Simulation summary

[SevenNet-0 (machine-learned potential)] TiTaHfCo9 (space group P4mm): volume per atom = 12.2 Å3/atom
[LDA] Al2NP (space group R3m), -3% biaxial strain in the (0001) plane: volume per atom = 14.1 Å3/atom
[LDA] EuScAl8 (space group C2/m), -1.5% uniaxial strain along [010]: volume per atom = 18.9 Å3/atom
[PBEsol] Mg8S7Se (space group P3m1), -1% uniaxial strain along [0001]: volume per atom = 22.9 Å3/atom
[RPBE+D3] Ga4TeSe3 (space group P3m1): volume per atom = 27.0 Å3/atom
[LDA] CSi9 (space group I-4m2): volume per atom = 17.7 Å3/atom
[PBE] KLaZr2O6 (space group Pmm2): volume per atom = 14.5 Å3/atom
[PBEsol] InGaP2 (space group P3m1): volume per atom = 22.7 Å3/atom
[PET-OMat-S (machine-learned potential)] MoZr2CN2 (space group P3m1), at 6 GPa: volume per atom = 11.4 Å3/atom
[PBE+D3(BJ)] InBAlAs3 (space group Cm): volume per atom = 21.0 Å3/atom
[PET-OMAD-S (machine-learned potential)] YLuO3 (space group P3m1), +2.4% biaxial strain in the (0001) plane: volume per atom = 13.0 Å3/atom
[MACE-MPA-0 (machine-learned potential)] LaY2NbO7 (space group Cmcm): volume per atom = 14.0 Å3/atom
[r2SCAN] Mg10TlIn (space group C2), -3.6% biaxial strain in the (001) plane: volume per atom = 21.8 Å3/atom
[LDA] manganese monoxide (MnO) (space group C2/m): volume per atom = 9.3 Å3/atom [experimental value: MnO (Fm-3m): volume = 10.99 Å³/atom (diffraction)]
[r2SCAN] TiNbRu2 (space group Fm-3m): volume per atom = 15.1 Å3/atom
[PET-OMat-S (machine-learned potential)] Co2SiGe (space group P4/mmm), +1% uniaxial strain along [110]: volume per atom = 11.7 Å3/atom
[rev-vdW-DF2] Ti3Se4Te2 (space group P-3m1): volume per atom = 23.1 Å3/atom
[MACE-MPA-0 (machine-learned potential)] SbScS3 (space group R3c), at 0.5 GPa: volume per atom = 24.6 Å3/atom
[PBE] TiW2NbO8 (space group Pmmm): volume per atom = 11.4 Å3/atom
[PBEsol] VTaO4 (space group Cmmm): volume per atom = 10.9 Å3/atom
[SevenNet-l3i5 (machine-learned potential)] Tl3AsSe2S (space group Cm), at 8 GPa: volume per atom = 23.7 Å3/atom
[PBE] Co3PtSi4 (space group R3): volume per atom = 11.8 Å3/atom
[PBEsol] LaYCo4Au4As4 (space group Pm), +2% uniaxial strain along [100]: volume per atom = 16.8 Å3/atom
[PET-OMat-S (machine-learned potential)] Hf2Zr2CN3 (space group R3m), +2% uniaxial strain along [0001]: volume per atom = 12.3 Å3/atom